DFT results

[MACE-MPA-0 (machine-learned potential)] AuCaP (space group #194): cell volume per atom = 20.9 Å3/atom [experiment: volume = 20.47 Å³/atom (diffraction)]